Calculated properties

Q: What does DFT (LDA) give for cristobalite-type germanium dioxide (P4<sub>1</sub>2<sub>1</sub>2, no. 92) (-2.4% uniaxial strain along [110])?
A: The volume is 13.6 Å³ per atom.
Measurements on unstrained GeO2 (P42/mnm) find a volume of 9.26 Å³/atom (diffraction).

Q: What does r2SCAN+D3(BJ) give for SiO<sub>2</sub> (silica) (P-3m1, no. 164)?
A: The volume is 9.3 Å³ per atom.
Measurements on SiO2 (P3221) find a volume of 12.56 Å³/atom (diffraction).

Q: What does DFT-PBEsol give for pyrite-type lead dioxide?
A: The volume is 12.9 Å³ per atom.
Experiment gives PbO2 (P42/mnm) a volume of 13.87 Å³/atom (diffraction).

Q: What does DFT-r2SCAN give for In<sub>3</sub>Al<sub>2</sub>P<sub>2</sub>N<sub>2</sub>As (Pm, no. 6) (+1% uniaxial strain along [001])?
A: The volume is 19.6 Å³ per atom.

Task: estimate the rev-vdW-DF2 result for ZrTiSe2Te2 (P3m1).
Answer: volume 26.0 Å³ per atom

Q: What does DFT-r2SCAN give for Rb2AgCl (Cmcm)?
A: The volume is 38.7 Å³ per atom.

Q: What does DFT-HSE06 give for K<sub>2</sub>NaFeBr<sub>6</sub> (Fm-3m, no. 225) (remark: not the ground state)?
A: The volume is 31.6 Å³ per atom.

Q: What does DFT-PBEsol give for LaNbVSi<sub>2</sub>C (P4/mmm, no. 123) (at 15 GPa)?
A: The volume is 15.0 Å³ per atom.

Task: estimate the DFT-PBEsol result for LuNbSe<sub>4</sub> (C2/c, no. 15) (+0.5% biaxial strain in the (001) plane).
Answer: volume 23.4 Å³ per atom

Task: estimate the DFT-r2SCAN result for MnFe<sub>3</sub>N<sub>4</sub> (P-43m, no. 215).
Answer: volume 9.6 Å³ per atom

Q: What does DFT-r2SCAN give for LaAu<sub>6</sub>Si<sub>2</sub> (P4/mmm, no. 123)?
A: The volume is 18.7 Å³ per atom.

Q: What does r2SCAN+rVV10 give for PtNi<sub>6</sub>Cu (P4/mmm, no. 123)?
A: The volume is 11.2 Å³ per atom.

Task: estimate the PET-MAD-S 1.6 (machine-learned potential) result for Hf<sub>2</sub>MoSiC<sub>4</sub> (P3m1, no. 156) (P3m1 order with 20% unlike pairs).
Answer: volume 13.7 Å³ per atom

Q: What does DFT-PBEsol give for Cu6Hf2TaAs6 (P-31m) (+3% biaxial strain in the (11-20) plane)?
A: The volume is 16.9 Å³ per atom.

Task: estimate the DFT-r2SCAN result for NbRu5CoAl5 (I-4m2).
Answer: volume 13.4 Å³ per atom

Q: What does PET-OMat-S (machine-learned potential) give for Pd20AgAu3 (I4/mmm) (+1.6% uniaxial strain along [110])?
A: The volume is 15.8 Å³ per atom.